With SevenNet-0 (machine-learned potential), we obtain for CdHgSeTe in Pmm2 a volume per atom of 33.5 Å3/atom.
Calculations on a sheet of InS (+6% biaxial strain in its plane) with PBEsol+D3 yield an electron affinity of 5.09 eV.
With MACE-MPA-0 (machine-learned potential), we obtain for orthorhombic TaNb3C4 in Pmmm, orthorhombic a volume per atom of 11.4 Å3/atom.
With r²SCAN, we obtain for monoclinic CuCoV2O7 in C2, monoclinic a theoretical lowest unoccupied minus highest occupied band energy on the Brillouin-zone sampling grid (can exceed the band gap, 0 if smaller than 0.1 eV) of 0.49 eV.
With PBE+D3(BJ), we obtain for trigonal Te (under uniaxial strain of +3.6% in the [0001] direction, other dimensions fixed) a mean nearest-neighbor separation of 2.920 Å, a smallest first-neighbour distance of tellurium of 2.920 Å and a maximum first-shell bond length around tellurium of 2.920 Å.
With Stillinger-Weber (force field), we obtain for trigonal Zn8S7Se in P3m1, trigonal (under an applied pressure of 15 GPa) a volume per atom of 18.3 Å3/atom.
Calculations on zinc-blende GaP in F-43m, cubic with PBE+D3 yield a Poisson's ratio (Voigt–Reuss–Hill average) of 0.250, a HV (empirical estimate) of 7.455 GPa, a polycrystalline longitudinal elastic wave velocity vl of 6.093 km s⁻¹, a transverse sound velocity vt of the polycrystalline aggregate of 3.516 km s⁻¹ and an elastic-constant Debye temperature TD of 421.7 K. Experiment gives GaP (F-43m) a Poisson's ratio of 0.31 (single crystal), a Knoop hardness of 950 kgf/mm², or 9.32 GPa (zinc-blende), a longitudinal speed of sound of 6.32 km/s (298 K), a transverse speed of sound of 3.75 km/s and a Debye temperature of 445 K (zincblende).
With r²SCAN+rVV10, we obtain for monoclinic Sn2Ge2SSe3 in Pm, monoclinic (under biaxial strain of -3% in the (001) plane, other dimensions fixed) a strain energy per atom of 14.79 meV atom⁻¹ and an avg. in-plane stress (+ = tension) of -3.297 GPa.
With SevenNet-l3i5 (machine-learned potential), we obtain for rhombohedral Sn2ZrTiO6 in R3m, rhombohedral a formation enthalpy of -2.33 eV atom⁻¹.
With r²SCAN, we obtain for In3AlN2As2 in Cmm2 (on the lattice of In3AlN2P2) a mean nearest-neighbor separation of 2.146 Å and an average nearest-neighbor distance at the 4-coordinate As site of 2.483 Å.
With optB88-vdW, we obtain for orthorhombic SnGeO2 in Cmc21, orthorhombic (under an applied pressure of 4.5 GPa) a volume per atom of 15.3 Å3/atom.
Calculations on cubic PtAsCu6 in Fm-3m, cubic with PET-OMat-S (machine-learned potential) yield a volume per atom of 13.0 Å3/atom.
With PBEsol, we obtain for MnCO3 in R-3c (at 5 GPa) a volume per atom of 9.7 Å3/atom. In the lab, MnCO3 (R-3c) at ambient pressure shows a volume of 10.29 Å³/atom (295 K, diffraction).
With PBE, we obtain for orthorhombic In3AlNSb3 in Pmm2, orthorhombic (-1% (001) biaxial strain) a lattice parameter a of 4.261 Å, a length of lattice vector b of 4.313 Å, a c of 12.43 Å, a density of 5.457 g/cm³, a mean nearest-neighbor separation of 2.576 Å and a smallest first-neighbour distance of indium of 2.349 Å.
With PBEsol, we obtain for GaAlO3 in R-3 a volume per atom of 9.1 Å3/atom.
Calculations on CuPt-ordered GaAlAs2 (-4.5% uniaxial deformation along [0001]) with PBEsol yield a ⟨ε⊥⟩ of 1.033 %.